crystal  space group  case  measured  method  calculated VBM–CBM gap [eV]
InScO3  P3m1  -  -  PBE0  4.1
tetragonal CdMgO4Pb2  P4mm, tetragonal  -  -  HSE  2.3
orthorhombic potassium triselenide (K2Se3)  Pnma, orthorhombic  -  -  HSE06@PBE  1.7
hexagonal cadmium telluride  -  -  CdTe (P63mc): band gap 1.47 eV (film, UV-Vis absorption)  GW (G0W0@PBE)  1.2
cubic BaCaO6Ti2  Fm-3m, cubic  at the lattice parameters of BaSrTi2O6  -  HSE  3.2
Tl2Al2SSe3  P3m1  -1.6% uniaxial strain along [1-100]  -  HSE  1.3
trigonal Ge2Si  P3m1, trigonal  -  -  GFN1-xTB (tight binding)  0.3
monoclinic As3Ga4In4P5  Cm, monoclinic  Cm ordering, 50% unlike pairs  -  HSE06@PBE  1.0
TaNbN2  Amm2  +0.5% uniaxial strain along [100]  -  r²SCAN  0.0
rhombohedral C2HfN3Nb4  R3m, rhombohedral  +0.8% isotropic strain within the (0001) plane  -  GGA-PBEsol  0.0
tetragonal CGe2O2  I-4m2, tetragonal  +1% isotropic strain within the (001) plane  -  r2SCAN+D3(BJ)  1.9
TlI-type silver chloride  Cmcm, orthorhombic  -  AgCl (face-centred cubic, Fm-3m): band gap 3.3 eV  GGA-PBE  0.4
alpha-Sn  Fd-3m  -1.5% biaxial strain in the (001) plane  unstrained Sn (α, Fd-3m): band gap 0.0 eV (300 K)  DFT-LDA  0.0
ScN  P63mc  on the lattice of GaN  unstrained ScN (Fm-3m): band gap 0.9 eV  GGA-PBE  2.8
monoclinic ordered Hf0.5Ti0.5I4  P2, monoclinic  +1% strain applied along the [010] axis  -  PBE0  2.6
antifluorite rubidium selenide  -  -  -  GGA-PBE  1.8